MoHg₂P₂S₂ (P3m1); DFT-HSE06; computed least direct gap: 0.31 eV
PbGeO3 (R-3); DFT-HSE06; computed least direct gap: 4.33 eV
elpasolite K2LiScF6 (Fm-3m); DFT-HSE06; computed least direct gap: 9.48 eV
ThNH (Pnma); r2SCANh; computed least direct gap: 3.47 eV; density: 9.53 g/cm³; energy above competing phases: 76 meV/atom
CsRbLu₂O₄ (Pnma); DFT-HSE06; computed least direct gap: 4.62 eV; density: 7.69 g/cm³; energy above competing phases: 8 meV/atom
NaGaH₈ (I4̄); DFT-HSE06; computed least direct gap: 6.78 eV
AgI₂ (R3̄m); DFT-HSE06; computed least direct gap: 1.14 eV
Tl5AuI4 (P4/m); DFT-HSE06; computed least direct gap: 1.59 eV
BeP₂O₄F₄ (I4₁22); DFT-HSE06; computed least direct gap: 8.25 eV
CsLiZn₃Se₄ (R3m); DFT-HSE06; computed least direct gap: 2.19 eV
KAgO₂ (Cmcm); DFT-HSE06; computed least direct gap: 3.08 eV
BaSrMo₂O₈ (I4̄); DFT-HSE06; computed least direct gap: 5.54 eV; density: 4.77 g/cm³; energy above competing phases: 9 meV/atom; vs experimental value: BaSrMo2O8 (alloy, I41/a): band gap = 4.71 eV (nanostructure, UV-visible absorption)
Ca₃PbSe₄ (P4/mmm); DFT-HSE06; computed least direct gap: 1.50 eV
thallium arsenic selenide (Tl₃AsSe₃) (R3m); DFT-HSE06; computed least direct gap: 1.02 eV; computed band gap with spin-orbit coupling: 0.92 eV; vs experimental value: band gap = 1.3 eV
InHfTaO6 (P-1); r2SCANh; computed least direct gap: 4.63 eV; density: 9.21 g/cm³
LiFe2O3 (P-1); r2SCAN+U; computed least direct gap: 1.41 eV
Tl4WO5 (Cc); DFT-HSE06; computed least direct gap: 2.96 eV
NaBeNbO₄ (I4̄); DFT-HSE06; computed least direct gap: 6.39 eV; density: 3.17 g/cm³; energy above competing phases: 84 meV/atom
BaWO4 (P4/nbm); DFT-HSE06; computed least direct gap: 5.65 eV; density: 6.28 g/cm³; vs experimental value: BaWO4 (tetragonal, I41/a): density = 6.4 g/cm³
O3-NaTiO₂; r2SCAN+U; computed least direct gap: 1.54 eV
SrAlPbH (P3m1); r2SCANh; computed least direct gap: 1.29 eV; density: 5.84 g/cm³; energy above competing phases: -30 meV/atom
LuIrTeO₆ (P312); DFT-HSE06; computed least direct gap: 3.26 eV; density: 8.87 g/cm³
scandium selenite (Sc₂(SeO₃)₃) (P6₃/m); DFT-HSE06; computed least direct gap: 5.91 eV
K5Na3O4 (P-42m); DFT-HSE06; computed least direct gap: 3.18 eV; density: 2.42 g/cm³; energy above competing phases: 56 meV/atom